## ZrNi2Si2 (space group I4/mmm)
r²SCAN results
cell volume per atom: 13.6 Å³/atom
lab value: volume 13.61 Å³/atom (diffraction)